First-principles data

AuOCl (space group P21/c)
functional: derived from perturbation theory for the dielectric response (r2SCAN)
in-plane birefringence: 0.321

cubic Pb2MgWO6
functional: r²SCAN
volume: 12.7 Å3/atom
observed: Pb2MgWO6 (Pnma): volume = 12.88 Å³/atom (diffraction)

Ge2PoI2 (space group R3m, rhombohedral)
functional: HSE
calculated electronic band gap: 1.00 eV

LaGaGe7 (space group Amm2, orthorhombic)
functional: r2SCAN, from the Fermi surface
⟨ħω_p⟩: 2.58 eV